Crystal, Space group, System, Method, Remark, Result, measured
Ba2OTe, P4/nmm, -, HSE06, -, magnetization M 0.00 μB per atom, -
AlCo4Os, C2/m, (11-2) facet, RPBE, relaxed again to a c axis 23% longer than its try's, adsorption energy of atomic oxygen at the GGA-RPBE level -0.202 eV, -
ClKMoO5P, P4/nmm, -, r2SCAN+U, -, computed minimum vertical gap between the valence and conduction bands 2.34 eV, -
ZnAlAsS, Pmn21, -, HSE06, -, "p-type Fermi surface complexity factor calculated with the HSE06 hybrid functional 5.1; smallest eigenvalue of the HSE06 hole effective mass tensor 0.16 m_e; largest principal hole effective mass (HSE06) 37.75 m_e; minimum vertical separation between the two highest valence bands near the VBM (HSE06) 0.41 eV; assured hole Fermi surface complexity factor (HSE06) 4.2; assured m*_DOS,h (HSE06) 1.06 m_e", -
AsCa8Mo15O32, C2, -, r2SCAN+U, the magnetic order is undecided, magnetization M 0.05 μB per atom, -
Y2Cu2O5, Pna21, -, r2SCAN+U, -, density 5.42 g/cm³; E_hull (compound itself excluded from the hull) 20 meV per atom, -
AlTaO4 (aluminum tantalate), Pbcn, -, "derived from HSE06, and from the study of self-trapping (r2SCAN, with the carrier's self-interaction removed), with any spin-orbit correction", -, "computed energy gap, corrected for any spin-orbit coupling, minus the depth of the self-trapped electron state below the CBM 4.07 eV", -
YbAl3(BO3)4, R32, -, r2SCAN, the magnetic order is undecided, maximum on-site magnetic moment 0.94 Bohr magnetons; saturation magnetisation μ_0M_s 0.07 T; min(E_non-FM) − EFM 0.0 meV per magnetic atom, -
monoclinic chromium tribromide, -, -, r2SCAN+rVV10, the magnetic order is undecided, maximum on-site magnetic moment 2.84 Bohr magnetons; saturation magnetisation μ_0M_s 0.33 T; min(E_non-FM) − EFM 0.0 meV per magnetic atom, "CrBr3 (R-3): saturation magnetisation = 0.339 T (0 K); CrBr3 (rhombohedral layered, R-3): ordered moment = 2.74 μB (for Cr, 6 K, neutron powder diffraction)"
GaGeNi, F-43m, (111) facet, RPBE, -, adsorption energy of atomic hydrogen at the GGA-RPBE level -0.08 eV; OH adsorption energy (RPBE) -0.05 eV; RPBE-calculated ΔE_ads(H) − ΔE_ads(OH) -0.03 eV, -
mullite-type BiMn2O5, -, -, HSE06, -, computed minimum vertical gap between the valence and conduction bands 2.83 eV, band gap = 1.2 eV (approximate value)
AlCd2CuS3Se, Cm, -, DD-r2SCANH with spin-orbit coupling, -, computed energy band gap 2.44 eV, -